crystal; symmetry; system; theory; remark; result; lab value
As1 O6 Ra2 Y1; Fm-3m, no. 225; -; PBEsol; -; B0 146 GPa; -
B2 N1 P1; Pmn21, no. 31; under 12 GPa pressure; PBEsol+D3(BJ); -; average volume per atom 8 Å^3/atom; -
Br6 P1 Rb1; C2/m, no. 12; ε_biax = +3% in the (001) plane; MS1; -; average volume per atom 39 Å^3/atom; -
tin; Cmcm, no. 63; -; r²SCAN; -; Debye temperature from elastic wave velocities 194.9 K; Sn (I41/amd): Debye temperature 200 K (compiled low-temperature limit)
Fr1 Li3 S2; P-3m1, no. 164; -; BLYP+D4+SOC; -; heat of formation -1.3 eV atom⁻¹; -
ordered Cs0.5Rb0.5NaS; P4mm, no. 99; -; PBEsol+D4; -; B0 25 GPa; -
Mg2 N2 Zn1; C2/m, no. 12; -; PBEsol; -; CBM effective mass 0.17 m_e; -
ordered Hg0.75Zn0.25Se; I-42m, no. 121; -; r²SCAN; -; average volume per atom 28 Å^3/atom; -
In1 Zn2; R-3m, no. 166; -; HSE12s; -; average volume per atom 22 Å^3/atom; -
Ga1 Pt1 Rh2; P4/mmm, no. 123; -; HSE06; -; "N(E) within ~0.2 eV of EF 0.475 states/eV per atom; mean Fermi velocity ⟨vF⟩ 6.135 10⁵ m/s"; -
K1 S1 Se1 Y1; C2/m, no. 12; -; r2SCAN+D3(BJ); doubtful; CBM effective mass 0.70 m_e; -
Hf2 Ni2 Sn1; Cmmm, no. 65; -; PBEsol; -; average volume per atom 17 Å^3/atom; -
Li1 N1 Sr2 Te1; P4/mmm, no. 123; -; PBEsol+D3; -; average volume per atom 23 Å^3/atom; -
Ba2 Cu1; C2/m, no. 12; -; PBEsol; -; average volume per atom 37 Å^3/atom; -
Ge4 Hf1 Sc1; Pm, no. 6; -; SevenNet-0 (machine-learned potential); -; average volume per atom 18 Å^3/atom; -
Li1 Na2 S3; Cm, no. 8; -; r²SCAN; -; average distance from the S site to the atoms in its nearest-neighbour shell 2.143 Å; -
Ba1 In2 Lu1; P4/mmm, no. 123; -; PET-OMAD-S (machine-learned potential); -; "elastic stiffness coefficient c11 39.11 GPa; elastic stiffness coefficient c12 42.34 GPa; elastic stiffness coefficient c13 36.31 GPa; elastic stiffness coefficient c33 60.48 GPa; elastic stiffness coefficient c44 31.63 GPa"; -
Be1 Hg4 S5; I-4, no. 82; -; r2SCANh; -; average volume per atom 23 Å^3/atom; -
ordered MgScMo0.5W0.5O4; C2/m, no. 12; uniaxial [010] strain of +1.5%, laterally clamped; HSE06; not the ground state; "mean distance to the closest neighbouring atom 2.025 Å; distance from oxygen to the closest atom in its first coordination shell 1.969 Å; distance from oxygen to the furthest atom in its first coordination sphere 2.149 Å"; -
Mo1 N1 W1; P4/nmm, no. 129; in the VMoN lattice; SevenNet-0 (machine-learned potential); -; lowest optical phonon frequency at Γ (imaginary shown as negative) 68.80 cm⁻¹; -
Hf1 S2 Sn1 Te2; P3m1, no. 156; -; rVV10; without LO-TO splitting; highest optical phonon frequency at Γ 309 cm⁻¹; -
SnSi5C6; P3m1; -; mTASK; -; hole effective mass (harmonic mean over directions) 0.553 m_e; -
ordered SrGa1.5Al0.5; P-6m2, no. 187; -; LDA; -; heat of formation -0.5 eV atom⁻¹; -
chalcopyrite AgGaS2; I-42d; -; PBEsol; doubtful: two programs disagree under PBEsol; calculated energy gap 1.0 eV; band gap 2.65 eV
In2 N1 Sc4; I4/mmm, no. 139; -; LDA (VWN); -; calculated energy gap 0.0 eV; -
antimony selenoiodide; P63mc, no. 186; -; LDA; -; average volume per atom 31 Å^3/atom; SbSeI (Pnma): volume 31.15 Å³/atom (diffraction)
LN-type zinc metastannate; -; -; r2SCAN+D3(BJ)-ATM; without LO-TO splitting; highest optical phonon frequency at Γ 706 cm⁻¹; -
Ge1 S1 Sc2; I-42d, no. 122; -; PET-MAD-S 1.6 (machine-learned potential); -; average volume per atom 27 Å^3/atom; -
AlB2-type ZrB2; P6/mmm; +4.5% shear strain between [11-20] and [1-100]; MACE-MPA-0 (machine-learned potential); -; "E_strain 15.46 meV/atom; shearing stress 10.54 GPa"; -
GST124; R3m, no. 160; -; LDA; -; average volume per atom 30 Å^3/atom; -
Ge2 Mn1 Se4; R-3m, no. 166; under 3 GPa pressure; r2SCAN+rVV10; -; net magnetization 0.5 μ_B/atom; -
B4 Ni1; R-3m, no. 166; ε_biax = -2% in the (0001) plane; PBEsol; -; lowest optical phonon frequency at Γ (imaginary shown as negative) 298.7 cm⁻¹; -